TaCo in #221 was studied in optB88-vdW (remark: not the ground state), where its volume equals 14.5 Å³ per atom. VCo3 in Pm-3m was studied in DFT (r2SCAN), where its volume equals 10.5 Å³ per atom. In experiments on VCo3 (P6/mmm), the volume is 11.21 Å³/atom (diffraction). Within PET-OMat-S (machine-learned potential), In2Ga3AlAs6 in #5 (C2 ordered phase, 36% dissimilar pairs) is found to have a volume of 25.6 Å³ per atom. Within DFT-PBEsol, CdMgSe2 in #156 is found to have a volume of 27.2 Å³ per atom.